Calculated properties

When ZnAl2Rh2O7 [R3m] is calculated with DFT (r2SCAN), the shear elastic modulus is 90 GPa and the Young modulus is 240 GPa. We ran r2SCAN+rVV10 on the (110) surface of CrUO5(SO4) [P-1] and found that its IE (semilocal DFT) is 8.58 eV and its semi-local DFT electron affinity (EA) is 6.53 eV. When As2TeS2 [P21/c] is calculated with r2SCAN+rVV10, the magnetic moment per atom is 0.00 μB per atom. When CuAlO₂:Mg ([Mg] = 10^20.3 cm⁻³, growth temperature 630 °C, anion share 0.6, Cu share 1) is calculated with VASP (PBEsol), the acceptor level measured from the valence-band edge is 0.541 eV. We ran band alignment in G0W0 (on r2SCAN's bands) on the (10-1) face of brannerite-type cadmium metavanadate [C2/m] and found that its IP (G0W0) is 8.21 eV and its G0W0 electron affinity of the most stable surface is 4.46 eV. We ran r2SCAN hyperfine tensors on the NV⁻ center with Ge at the cap site in 3C-SiC containing 1.8% ¹³C and 1.6% ²⁹Si under (+1, +1, 0)% strain and found that its nuclear memory count per defect centre is 0.471. When TlLaO₂ [P-3m1] is calculated with r2SCAN+rVV10, the density ρ is 8.15 g/cc and the cohesion energy is 5.64 eV per atom. We ran HSE (33% exact exchange) defect energies in mass action on GaP doped to 10^17.85 cm⁻³ with beryllium, grown at 650 °C in 10^−1 bar of hydrogen with the anion chemical potential a fraction 0.57 of the way from the anion-poor to the anion-rich limit, and subsequently annealed at 550 °C and found that its log10 hole carrier concentration (cm-3) is 17.77, its log10 of the compensating charge concentration in cm⁻³ is 13.97 and its μ − μ_sat is -0.0996 eV. We ran DFT-PBE on NbTc [Pm-3m] and found that its atomic volume is 16.2 Å³/atom. When Rb₅TeCl₃ [R3m] is calculated with r2SCAN+rVV10, the ΔHf is -1.85 eV per atom. When Sr–VO pair (threefold O site) in HfO₂ at Δμ(O) = −1 eV is calculated with VASP (PBEsol, Makov-Payne), the thermodynamic trap depth for the first electron is 0.977 eV, the U value of the defect is 0.812 eV and the binding energy is 1.79 eV. We ran r2SCAN+U on SrLaNi2O6 [R32] and found that its magnetic moment per atom is 0.10 μB per atom. When CsCaHfF₇ [Imma] is calculated with hybrid DFT (HSE06), the calculated band gap is 7.68 eV. We ran our DFT code (PBEsol) on Si: the Si(001) surface with 2 P and 4 H added, structure 15ad6c and found that its E − E_initial is -3.93 eV. When HfTi₂ [P6/mmm] is calculated with DFT (r2SCAN), the atomic volume is 19.1 Å³/atom. When Bi₂Hg₅Si₄F₃₆ [P-3] is calculated with DFT (r2SCAN), the magnetic moment per atom is 0.00 μB per atom. We ran DFT (r2SCAN) on the (301) face of PdPtGe [Pnma] and found that its surface energy per unit area is 1.11 J m⁻². We ran hybrid DFT (HSE06) on tetragonal CsPb₂Cl₅ [I4/mcm] and found that its calculated min. direct gap is 4.94 eV. When the (100) face of Cs₂SnO₂ [P2₁/c] is calculated with r2SCAN+rVV10, the surface energy per unit area is 0.27 J m⁻². When CaZnAl2 [Cmcm] is calculated with DFT (r2SCAN), the atomic volume is 19.7 Å³/atom. We ran HSE06 defect energies in mass-action equilibrium on Cu₂O:Na ([Na] = 10^17.1 cm⁻³, growth temperature 1000 °C, anion share 0.62) and found that its log10 of the compensating charge concentration in cm⁻³ is 14.81. When CaBiO₂Cl [R-3m] is calculated with r2SCAN+rVV10, the calculated ΔE (lowest direct gap − fundamental gap, free-standing 1L) is 0.14 eV, the monolayer ionization potential is 6.76 eV, the vacuum level offset ΔE_vac between the two sides of an isolated layer is 4.32 eV, the calculated Eg(monolayer) − Eg(bulk) is 0.71 eV and the net magnetic moment per unit area of a freestanding monolayer is 0 μB per nm². We ran HSE06, with the vacuum from r2SCAN+rVV10 on the (001) face of α-zirconium chloronitride [Pmmn] and found that its IP (HSE06) is 7.16 eV and its depth of the HSE06 conduction band edge below the vacuum level at the most stable surface is 4.27 eV. In the lab, BaClF (P4/nmm) shows a volume of 23.56 Å³/atom (diffraction). When matlockite-type barium fluoride chloride [P4/nmm] is calculated with vdW-DF-cx, the atomic volume is 22.7 Å³/atom.